DFT results

When the Ba4Sn11OsO16(001) surface (P1, #1) is calculated with r2SCAN meta-GGA, the surface energy is 0.33 J/m².
When the (130) surface of Ta3GeC (Cmcm) is calculated with r2SCAN meta-GGA, the work function is 4.23 eV.
When ordered Hf0.8Ti0.2N (R-3m, #166) is calculated with r2SCAN meta-GGA, the shear modulus is 171 GPa and the Young's modulus is 426 GPa.
When the NaBaBO3(201) surface (C2/m, #12) is calculated with r2SCAN meta-GGA, the surface energy is 0.72 J/m².
We ran r2SCAN meta-GGA on Pd4Se (P-421c) and found that its formation energy is -0.17 eV per atom.
When Na2ZrSe3 (C2/m) (start: r²SCAN) is calculated with G0W0 from r²SCAN, the least direct gap by G0W0 from r2SCAN is 2.73 eV and the excess of the least direct gap over the band gap by G0W0 from r2SCAN is 0.16 eV.
We ran DD-r²SCANH with spin-orbit coupling on PdSO3 (palladium sulfite) (P21/m, #11) and found that its excess of the least direct gap over the band gap by DD-r2SCANH is 0.32 eV.
We ran r2SCAN meta-GGA on Nb4V3 (Fmmm) (no spin) and found that its density is 7.77 g/cm³, its cohesive energy is 5.65 eV/atom and its states at Fermi level is 1.278 per eV per atom.
We ran the study of doping limits (r²SCAN, against HSE06's band edges) on NaGaO2 (sodium gallate) (R-3m, #166) and found that its n-type doping limit below the conduction-band bottom is 0.33 eV and its p-type doping limit above the valence-band top is 0.84 eV.
We ran HSE06 hybrid DFT on AgIn5S8 (F-43m) and found that its calculated least direct gap is 1.01 eV and its calculated band gap with spin-orbit coupling is 0.94 eV. Experimentally, AgIn5S8 (alloy, Fd-3m) has a band gap of 1.84 eV (ellipsometry).
We ran r2SCAN meta-GGA on the MgCd2Se3(010) surface (Imm2, #44) and found that its ionization potential is 6.29 eV.
When Zn2GeO4 (zinc germanate) (Pnma, #62) is calculated with r2SCAN meta-GGA, the density is 4.84 g/cm³, the energy above competing phases is 35 meV/atom and the cohesive energy is 4.32 eV/atom. Measurements on Zn2GeO4 (hexagonal, R-3) find a density of 4.82 g/cm³.
When the Cu2MgSnTe4(100) surface (I-4, #82) is calculated with r2SCAN meta-GGA, the surface energy is 0.51 J/m².
We ran r2SCAN meta-GGA on Fe2Ir (I4/mmm, #139) and found that its density is 12.97 g/cm³, its energy above competing phases is 10 meV/atom, its cohesive energy is 5.65 eV/atom and its states at Fermi level is 0.50 per eV per atom.
We ran r²SCAN (on a learned potential's structures, which DFT didn't relax again where its forces were small, with any size correction from that potential's own relaxations) on CaGd2O4 (Pnma, #62) and found that its migration barrier for interstitial H in all three directions is 1.013 eV.
When Sc2GaTe (C2/m, #12) is calculated with r2SCAN meta-GGA, the density is 4.93 g/cm³, the energy above competing phases is 176 meV/atom, the cohesive energy is 4.14 eV/atom and the states at Fermi level is 0.59 per eV per atom.